Calculated properties

## rhombohedral Al₂CS (space group R3m)
PBE+D4 results
calculated VBM–CBM gap: 0.92 eV

## trigonal LuGaO₃ (space group P3m1)
GW (G0W0 from PBE) results
remark: doubtful
calculated VBM–CBM gap: 0.25 eV

## rhombohedral Zn₂HfGeO₆ (space group R3)
HSE06@PBE results
calculated VBM–CBM gap: 4.64 eV

## trigonal Ca₃SnI₈ (space group P3m1), +0.5% isotropic strain within the (0001) plane
DFT-LDA results
calculated VBM–CBM gap: 2.01 eV

## trigonal ordered Sc₀.₅In₀.₅N (space group P3m1)
DFT (r2SCAN) results
calculated VBM–CBM gap: 1.79 eV

## monoclinic Pb₃GeTeSe₃ (space group Cm)
HSEsol results
calculated VBM–CBM gap: 0.54 eV

## orthorhombic PtCoSi₂ (space group Pmc2₁), under uniaxial strain of -1.2% in the [100] direction
DFT (PBE) results
calculated VBM–CBM gap: 0.00 eV

## trigonal ScGe₂SbTe₅ (space group P3m1)
r2SCAN0 results
calculated VBM–CBM gap: 1.18 eV

## tetragonal Na₂TaNbO₆ (space group P4/m)
HSE06@PBE results
calculated VBM–CBM gap: 3.83 eV

## rock salt lead(II) telluride (space group Fm-3m), -1% isotropic strain within the (110) plane
GW (G0W0 from PBE) results
calculated VBM–CBM gap: 1.05 eV
measured: unstrained PbTe (rock salt, Fm-3m): band gap = 0.31 eV (300 K)

## SnSi4C5 (space group P3m1)
HSE06+D3(BJ) results
calculated VBM–CBM gap: 1.39 eV

## monoclinic B₃Al₃N₄P₂ (space group Cm)
vdW-DF-C09 results
calculated VBM–CBM gap: 1.16 eV

## trigonal HfTi₃Nb₂N₆ (space group P3m1), under 4 GPa
RPBE results
calculated VBM–CBM gap: 0.00 eV

## nickel monoxide (NiO), free-standing 2D crystal, constrained to the CuO lattice
DFT (PBE) results
calculated VBM–CBM gap: 0.00 eV

## rhombohedral BePb₃S₃Se (space group R3m)
hybrid DFT (HSE06) results
calculated VBM–CBM gap: 0.91 eV

## rhombohedral B₅P₃AsSb (space group R3m)
DFT (PBEsol) results
remark: doubtful: it relaxed to a cell whose proportions differ from the given one's by over 8%
calculated VBM–CBM gap: 0.00 eV

## trigonal In₃P₂As (space group P3m1)
DFT-LDA results
remark: doubtful: the gap is so narrow that the bands may be crossed or inverted
calculated VBM–CBM gap: 0.10 eV

## rhombohedral cesium lead trichloride (CsPbCl₃) (space group R3m), +1% biaxial strain in (0001), no Poisson relaxation
RPBE results
calculated VBM–CBM gap: 1.99 eV

## tungsten(IV) selenide (WSe₂), free-standing 2D crystal
GFN1-xTB (tight binding) results
calculated VBM–CBM gap: 2.04 eV

## orthorhombic InGa₂PAs₂ (space group Imm2)
HSE06@PBE results
calculated VBM–CBM gap: 0.91 eV

## orthorhombic TiWO₅ (space group Pmn2₁), +1% isotropic strain within the (001) plane
HSEsol results
calculated VBM–CBM gap: 2.58 eV

## A-type Lu2O3 (space group P-3m1)
WC results
calculated VBM–CBM gap: 4.35 eV
measured: Lu2O3 (Ia-3): band gap = 5.79 eV (optical spectra)

## B-Nb2O5 (space group C2/c)
HSE06@PBE results
calculated VBM–CBM gap: 4.47 eV
measured: Nb2O5 (phase not stated): band gap = 3.4 eV (approximate)

## tetragonal SrSnTi₂Se₆ (space group P4/mmm)
DFT (PBEsol) results
calculated VBM–CBM gap: 0.00 eV

## monoclinic MnSeTe (space group P2₁/c), under uniaxial strain of +2.4% in the [001] direction
DFT (PBE) results
calculated VBM–CBM gap: 0.00 eV

## Mg3ZnO4 (space group Cmmm), +0.5% uniaxial strain along [100]
HSE06@PBE results
calculated VBM–CBM gap: 4.97 eV

## K2SeBr6 (space group Fm-3m), -0.5% uniaxial strain along [110]
rSCAN results
calculated VBM–CBM gap: 1.83 eV

## simple cubic elemental selenium, under 4.5 GPa
WC results
calculated VBM–CBM gap: 0.00 eV
measured: Se (gray, helical chains, P3121) at ambient pressure: band gap = 1.84 eV

## monoclinic barium titanium oxide (BaTiO₃) (space group Pm)
hybrid DFT (HSE06) results
calculated VBM–CBM gap: 3.32 eV
measured: BaTiO3 (P4mm): band gap = 3.3 eV (n-type)

## orthorhombic dicalcium germanide, -0.5% isotropic strain within the (001) plane
HSE06@PBE results
calculated VBM–CBM gap: 0.81 eV

## rhombohedral ordered CdSe₀.₅Te₀.₅ (space group R3m)
DFT (r2SCAN) results
calculated VBM–CBM gap: 0.68 eV

## hexagonal chromium mononitride (CrN) (space group P-6m2), +2.4% biaxial strain in (11-20), no Poisson relaxation
TPSS results
calculated VBM–CBM gap: 0.00 eV